Q: What does HSE06+D3(BJ) give for triclinic C₆H₅ClN₂ in P-1 (remark: doubtful: the cell isn't fully relaxed)?
A: The theoretical lowest direct band-gap energy E_dir is 3.561 eV and the hole effective mass (harmonic mean over directions) is 4.293 m₀.

Q: What does HSE give for orthorhombic Y₅ScPt₃Pd₃ in Imm2?
A: The theoretical band-gap energy is 0.00 eV.

Q: What does non-SCC DFTB (tight binding) give for 3C-SiC in F-43m?
A: The structural energy difference relative to the P63mc form is -5.36 meV/atom.

Q: What does r²SCAN give for cubic calcium hexafluorotitanate in Fm-3m?
A: The atomic volume is 17.6 Å³ per atom.
Measurements on CaTiF6 (R-3m) find a volume of 16.99 Å³/atom (diffraction).

Q: What does MACE-MPA-0 (machine-learned potential) give for orthorhombic Pd₄Cu₅ in Immm (remark: without LO-TO splitting)?
A: The highest optical phonon frequency at Γ is 221 cm^-1.

Task: estimate the rVV10+U result for cubic ZrO2 in Fm-3m.
Answer: atomic volume 11.3 Å³ per atom
Measurements on it find a volume of 10.99 Å³/atom (diffraction).

Task: estimate the WC result for hexagonal lanthanum aluminum germanide in P-6m2.
Answer: atomic volume 23.0 Å³ per atom
Experimentally, LaAlGe (I41md) has a volume of 23.23 Å³/atom (diffraction).

Task: estimate the PET-OMAD-S (machine-learned potential) result for rhombohedral Sr₂SbTaO₆ in R-3 (external pressure of 6 GPa) (remark: without LO-TO splitting).
Answer: highest optical phonon frequency at Γ 764 cm^-1

Task: estimate the non-SCC DFTB+LJ (tight binding) result for C18H12F4 in P-1 (+2% uniaxial strain along [010]) (remark: doubtful).
Answer: average electron effective mass 5.43 m₀

Q: What does r²SCAN+rVV10 give for orthorhombic TaMo₃Se₈ in Imm2?
A: The heat of formation is -0.79 eV atom⁻¹.

Task: estimate the LDA result for trigonal ordered ZrS₀.₂Se₁.₈ in P3m1 (external pressure of 3 GPa).
Answer: theoretical band-gap energy 0.00 eV

Task: estimate the HISS+SOC result for CsCl-type barium oxide.
Answer: theoretical lowest direct band-gap energy E_dir 3.754 eV and hole effective mass (harmonic mean over directions) 0.860 m₀
Measurements on BaO (NaCl type, Fm-3m) find a smallest direct gap of 3.98 eV (single crystal, 2 K, direct gap at X point).

Q: What does r²SCAN+D3(BJ) give for trigonal nickel disulfide in P-3m1?
A: The elastic stiffness coefficient c13 is 32.17 GPa, the elastic stiffness coefficient c33 is 38.53 GPa, the elastic stiffness coefficient c44 is 18.12 GPa and the isotropic Poisson ratio (VRH) is 0.265.

Task: estimate the BEEF-vdW result for La2CuN3 in Immm.
Answer: net spin moment 0.00 μ_B/atom

Task: estimate the GGA-PBEsol result for Yb3InC in Pm-3m (remark: 4f levels left out).
Answer: theoretical band-gap energy 0.00 eV

Q: What does HSE give for triclinic MgGaAlSe₃Te in P1?
A: The heat of formation is -0.93 eV atom⁻¹.